Compound & Space group & Case & experiment & Method & Enthalpy of formation [eV per atom] \\
\hline
cotunnite-type calcium dihydride & #62 & - & formation enthalpy -186 kJ/mol (orthorhombic) & DFT-PBEsol & -0.63 \\
beryllium sulphate (BeSO4) & #82 & - & formation enthalpy -1200.8 kJ/mol (tetragonal, 298 K) & optB86b-vdW & -1.92 \\
1T-palladium ditelluride & - & - & formation enthalpy -0.2617 eV/atom (298.15 K, solution calorimetry) & B3LYP & -0.26 \\
cristobalite-type BPO4 & I-4 & - & - & DFT-PBE & -2.28 \\
W2BiErO9 & #62 & - & - & vdW-DF3-opt2 & -2.50 \\
Hf3Ge2 & P4/mbm & - & - & rev-vdW-DF2 & -0.71 \\
LiBa4Ga5Se12 & P-421c & - & - & DFT-PBE & -1.23 \\
iridium(IV) sulfide (IrS2) & #62 & structure relaxed at the r²SCAN level & formation enthalpy -138 kJ/mol & RPA & -0.45 \\
dilithium hexafluorozirconate (Li2ZrF6) & #162 & - & - & r2SCAN+D4 & -3.71 \\
EuK2SiSe5 & #14 & - & - & hybrid DFT (HSE06) & -1.22 \\
KSb5S8 & #7 & - & - & DFT (LDA) & -0.44 \\
zinc-blende BP & F-43m & - & formation enthalpy -29 kcal/mol (cubic, 295 K, from violet phosphorus) & optB88-vdW & -0.46 \\
manganese bismuth telluride (Bi2MnTe4) & #166 & - & - & LAK & -0.26 \\
hP12-tungsten diboride & - & - & - & BLYP & -0.23 \\
barite-type barium chromate(VI) & - & - & formation enthalpy -1428 kJ/mol (298 K) & r2SCAN0 & -2.30 \\
rock-salt LaSe & Fm-3m & - & formation enthalpy -398.5 kJ/mol (298.15 K, derived from measured atomisation enthalpy, Knudsen effusion mass spectrometry) & hybrid DFT (HSE06) & -2.21 \\
Cr7C3 & Pnma & - & formation enthalpy -149.2 kJ/mol (298 K, adiabatic oxygen combustion calorimetry) & DFT-PBEsol & -0.19 \\
beta-strontium carbodiimide & - & - & SrCN2 (phase not stated): formation enthalpy -72.5 kcal/mol, or -0.786 eV/atom (298 K) & DFT (r2SCAN) & -0.98 \\
Sn3Lu5 & #193 & - & - & revPBE+D3 & -0.71 \\
CdI2-type VCl2 & P-3m1 & - & formation enthalpy -108 kcal/mol (298 K) & r2SCAN+D3 & -1.73 \\
AuEr & #221 & - & - & RPBE & -0.88 \\
β-digallium triselenide & - & - & Ga2Se3 (phase not stated): formation enthalpy -406 kJ/mol (298 K, emf cell) & PBE0 & -0.71 \\
Cd4As2I3 & #205 & - & - & r2SCAN+rVV10, corrected for spin-orbit coupling & -0.44 \\
cubic perovskite calcium titanium oxide & - & - & CaTiO3 (Pnma): formation enthalpy -1660.6 kJ/mol (298 K) & r2SCAN+D3 & -3.43 \\